DFT results

cubic K3Bi in Fm-3m was studied in HSE06, where its calculated E<sub>g</sub>^dir equals 0.772 eV.
Within optB88-vdW, SiGe in Pmm2 is found to have a calculated E<sub>g</sub>^dir of 0.881 eV.
Pb<sub>4</sub>Cd<sub>4</sub>S<sub>7</sub>Se in Cm was studied in PBEsol, where its calculated E<sub>g</sub>^dir equals 1.596 eV.
RbF in Fm-3m (on the lattice of CsF) was studied in optB86b-vdW, where its calculated E<sub>g</sub>^dir equals 5.002 eV. Experiment gives unstrained RbF (Fm-3m) an optical gap of 9.5 eV (lowest absorption peak).
Within PBE, GeSi<sub>2</sub> in P-3m1 is found to have a calculated E<sub>g</sub>^dir of 1.096 eV.
Within HSE06@PBE, PbSbAsO<sub>6</sub> in P312 is found to have a calculated E<sub>g</sub>^dir of 3.584 eV.
Within LDA, a nanosheet of SnHgSeTe (+0.75% in-plane biaxial strain) is found to have a calculated E<sub>g</sub>^dir of 0.451 eV.
Within PBEsol, InAlO3 in R3c (+1% uniaxial strain along [1-100]) is found to have a calculated E<sub>g</sub>^dir of 2.408 eV.
alpha-cesium chloride in Pm-3m (at a pressure of 2 GPa) was studied in GW (G0W0 from LDA), where its calculated E<sub>g</sub>^dir equals 7.741 eV. In experiments on CsCl (Pm-3m) at ambient pressure, the band gap is 8.3 eV.
Within rev-vdW-DF2, WMoSe<sub>4</sub> in P-6m2 is found to have a calculated E<sub>g</sub>^dir of 1.288 eV. Measurements on WMoSe4 (alloy, P63/mmc) find a smallest direct gap of 1.6 eV (80 K, reflectance).
NaInTe<sub>2</sub> in I4/mcm (at a pressure of 1 GPa) was studied in PBEsol, where its calculated E<sub>g</sub>^dir equals 0.702 eV.
cubic STO (uniaxially strained by -1% along [110]) was studied in GW (G0W0 from PBE), where its calculated E<sub>g</sub>^dir equals 3.624 eV. Measurements on unstrained SrTiO3 (cubic perovskite, Pm-3m) find a smallest direct gap of 3.75 eV (Γ-Γ).
Within HSEsol, GeO<sub>2</sub> (germania) in R32 is found to have a calculated E<sub>g</sub>^dir of 4.989 eV. As measured, GeO2 (rutile, P42/mnm) has a band gap of 4.68 eV (10 K, optical absorption).
Within HSEsol, BiNbO<sub>4</sub> (bismuth niobate) in Cmmm is found to have a calculated E<sub>g</sub>^dir of 2.336 eV. Measurements on BiNbO4 (P-1) find a band gap of 3.36 eV (powder, diffuse reflectance).
Within optB88-vdW, C40 chromium disilicide (at a pressure of 3 GPa) is found to have a calculated E<sub>g</sub>^dir of 0.590 eV. Experimentally, CrSi2 (P6222) at ambient pressure has a smallest direct gap of 0.67 eV (optical absorption).
Within HSE06, 2H-tin disulfide is found to have a calculated E<sub>g</sub>^dir of 2.647 eV. Measurements on SnS2 (P-3m1) find a smallest direct gap of 2.88 eV (optical measurement).
h-boron nitride in P6<sub>3</sub>/mmc (+1.2% equibiaxial strain in (0001)) was studied in non-SCC DFTB+LJ (tight binding), where its calculated E<sub>g</sub>^dir equals 3.374 eV. When BN (hexagonal (h-BN), P63/mmc) is measured, the smallest direct gap is 6.45 eV (film, doped, 300 K, photocurrent excitation spectroscopy).
Within B3LYP, BaPbTi<sub>2</sub>O<sub>6</sub> in Fm-3m is found to have a calculated E<sub>g</sub>^dir of 3.710 eV.
In<sub>2</sub>GaAlS<sub>6</sub> in R3 was studied in HSE06@PBE, where its calculated E<sub>g</sub>^dir equals 2.029 eV.
Ga4PAs2Sb in Pmm2 was studied in LDA (remark: doubtful: the gap is so narrow that the bands may be crossed or inverted), where its calculated E<sub>g</sub>^dir equals 0.136 eV.
ScInN<sub>2</sub> in R-3m (+2% equibiaxial strain in (11-20)) was studied in HSE06+SOC, where its calculated E<sub>g</sub>^dir equals 3.376 eV.
Sc<sub>2</sub>InAlN<sub>4</sub> in P4/mmm was studied in rSCAN, where its calculated E<sub>g</sub>^dir equals 1.252 eV.
Within HSE06@PBE, Mg<sub>4</sub>CdZnO<sub>6</sub> in P-3m1 (uniaxially strained by +2% along [11-20]) is found to have a calculated E<sub>g</sub>^dir of 3.886 eV.
Within LDA, Mo<sub>2</sub>S<sub>3</sub>Se in P3m1 (uniaxially strained by +1.2% along [1-100]) is found to have a calculated E<sub>g</sub>^dir of 1.287 eV.
Within r2SCAN+D3(BJ), BiTaC<sub>2</sub> in P6<sub>3</sub>mc (cell parameters taken from BiVC<sub>2</sub>) is found to have a calculated E<sub>g</sub>^dir of 1.319 eV.
ZnSiN<sub>2</sub> (zinc silicon nitride) in P3m1 (uniaxially strained by +0.5% along [0001]) was studied in GW (G0W0 from LDA), where its calculated E<sub>g</sub>^dir equals 2.006 eV.
Cd4Te3Se in P-43m was studied in HSE06@PBE, where its calculated E<sub>g</sub>^dir equals 1.326 eV.
Bi5Sb3S12 in Pm was studied in r2SCAN, where its calculated E<sub>g</sub>^dir equals 1.597 eV.
Within PBE, SnWO<sub>5</sub> in Pm (at a pressure of 12 GPa) is found to have a calculated E<sub>g</sub>^dir of 0.848 eV.
HgF (mercurous fluoride) in I4/mmm was studied in rev-vdW-DF2, where its calculated E<sub>g</sub>^dir equals 2.280 eV.
Within HSE06@PBE, B<sub>6</sub>P (boron subphosphide) in R-3m (at a pressure of 1.5 GPa) is found to have a calculated E<sub>g</sub>^dir of 3.486 eV.
Within PBE, Tl<sub>2</sub>Na<sub>2</sub>PBr in P4mm is found to have a calculated E<sub>g</sub>^dir of 0.421 eV.